Computed values

HgI (I4/mmm) by optB88-vdW => average volume per atom 42 Å^3/atom [experiment: volume = 34.92 Å³/atom (150 K, diffraction)]
Co3 Ir1 Sb4 Te4 (R3, #146) by SevenNet-0 (machine-learned potential) => transverse wave speed c_T in a polycrystalline solid 1.871 km/s, θ_D from elastic constants 226.5 K
Cr4 Nb1 Ta1 (F-43m, #216) by GGA-PBEsol (remark: without LO-TO splitting) => maximum zone-center phonon frequency (no LO-TO splitting) 418 1/cm
Mg1 Pd5 Te1 (P4/mmm, #123) by MS-B86bl => mean density of states in a window of roughly ±0.2 eV centred on E_F 0.238 states/eV per atom
Pt2AgGa (P4/mmm) by DFT-LDA => mean density of states in a window of roughly ±0.4 eV centred on E_F 0.255 states/eV per atom
Al4 Ga1 N5 (Immm, #71) by GGA-PBEsol => calculated E_gap 3.0 eV
Au4 Mn1 (I4/m, #87) by DFT-LDA => net spin moment 0.8 Bohr magnetons per atom [experiment: saturation moment per atom = 0.83 μB (macroscopic magnetization)]
BaSi2 (P63/mmc), on the lattice of SrSi2 by HSE => calculated E_gap 0.0 eV [experiment: unstrained BaSi2 (Pnma): band gap = 1.24 eV (diffuse reflectance)]
MgSO4 (Cmcm), at 2.5 GPa by PET-OMAD-S (machine-learned potential) => G_Hill 57.22 GPa, aggregate Young's modulus Y (VRH) 139.3 GPa, Poisson's ratio (Hill) 0.217, longitudinal sound speed in the polycrystalline material 7.144 km/s, transverse wave speed c_T in a polycrystalline solid 4.293 km/s, θ_D from elastic constants 641.0 K
Ag1 Co7 (Fm-3m, #225) by GGA-PBEsol (remark: without LO-TO splitting) => maximum zone-center phonon frequency (no LO-TO splitting) 310 1/cm
wurtzite BP (P63mc) by DFT-LDA => calculated E_gap 0.9 eV [experiment: BP (phase not stated): band gap = 2.1 eV (indirect, approximate)]
Be2 N3 P1 (Cmc21, #36), at 2.5 GPa by r²SCAN (remark: without LO-TO splitting) => maximum zone-center phonon frequency (no LO-TO splitting) 1036 1/cm
La1 P1 Pt1 (P63/mmc, #194), cell parameters taken from LaPtAs by GGA-PBEsol => ρλ product along [001] 121.3 10⁻¹⁶ Ω m²
GeSe2 (I-42d), on the lattice of GeS2 by HSE => calculated E_gap 1.7 eV [experiment: unstrained GeSe2 (P21/c): band gap = 2.74 eV (at an unstated temperature)]
Ba4 S7 Se1 Sn2 (P1, #1) by HSE => average volume per atom 31 Å^3/atom
Cd1 S2 Zn1 (R3m, #160), under +3% shear between [0001] and [11-20] by r²SCAN => wavenumber of the lowest-lying optical phonon at the Brillouin zone centre (negative if imaginary) 32.71 1/cm
α-lead(II) oxide (P4/nmm, #129) by r²SCAN+rVV10 => length of lattice vector a 3.991 Å, theoretical density 9.327 g/cm^3, mean nearest-neighbor separation 2.322 Å, minimum first-shell coordination distance d_min of O 2.322 Å, distance from O to its farthest first-shell neighbor 2.322 Å [experiment: a = 3.98, c = 5.023 Å (α-PbO litharge, tetragonal), density = 9.35 g/cm³ (red, tetragonal (litharge), 303 K, X-ray)]
Co1 Rh1 Sc1 Si2 (I-4m2, #119) by GGA-PBEsol (remark: without LO-TO splitting) => maximum zone-center phonon frequency (no LO-TO splitting) 509 1/cm
Ba1 K2 Sb2 Sr1 (P-4m2, #115) by GGA-PBEsol => θ_D from elastic constants 163.9 K
Au1 In1 Ni1 (Imma, #74), uniaxial strain ∥ [010]: +2% by GGA-PBEsol => average volume per atom 18 Å^3/atom
ZrGeO4 (zirconium germanate) (Cmmm, #65), (001) plane strained biaxially by +1.5% by GGA-PBEsol => calculated min. direct gap 1.329 eV
B1 Ga3 P4 (Cm, #8) by GAM => average volume per atom 18 Å^3/atom
Ta4CrRu3N4 (I4mm) by PET-OMat-S (machine-learned potential) => average volume per atom 12 Å^3/atom
Al2 O11 Sn4 (P-1, #2) by HSE06+D3(BJ) (remark: doubtful) => hole conductivity effective mass (directional harmonic mean) 3.511 m_e
Ni2 Pd1 Sn1 (Cmcm, #63), cell parameters taken from Ni2AuSn by GGA-PBEsol => mean density of states in a window of roughly ±0.2 eV centred on E_F 0.671 states/eV per atom
D03 Fe3Ge, (110) plane strained biaxially by +1% by r²SCAN => net spin moment 1.8 Bohr magnetons per atom [experiment: unstrained Fe3Ge (Fm-3m): saturation moment per atom = 1.323 μB (saturation magnetisation)]
Li1 O6 Rb1 Ta2 (Pmm2, #25) by PET-MAD-S 1.6 (machine-learned potential) => average volume per atom 13 Å^3/atom
Ba2 Ge4 Pt2 Sb1 Sn1 (Amm2, #38) by r²SCAN+rVV10 => average volume per atom 23 Å^3/atom
Ir1 Ru1 Sc2 (P4/mmm, #123) by HSE (remark: doubtful: it includes the strain energy of another functional's geometry) => formation energy referenced to the Pm-3m phases of ScIr and ScRu -46.09 meV atom⁻¹
Ca3 Os1 Sc2 (P4/mmm, #123) by SevenNet-0 (machine-learned potential) => wavenumber of the lowest-lying optical phonon at the Brillouin zone centre (negative if imaginary) 20.62 1/cm
PbCdSnTe3 (P3m1) by PET-OMAD-S (machine-learned potential) => G_Hill 18.37 GPa, aggregate Young's modulus Y (VRH) 48.42 GPa, elastic stiffness c11 66.49 GPa, elastic stiffness c12 30.85 GPa, elastic stiffness c13 35.75 GPa, elastic stiffness c33 62.11 GPa
In4Al2AsSb5 (P3m1) by GGA-PBEsol (remark: without LO-TO splitting) => maximum zone-center phonon frequency (no LO-TO splitting) 312 1/cm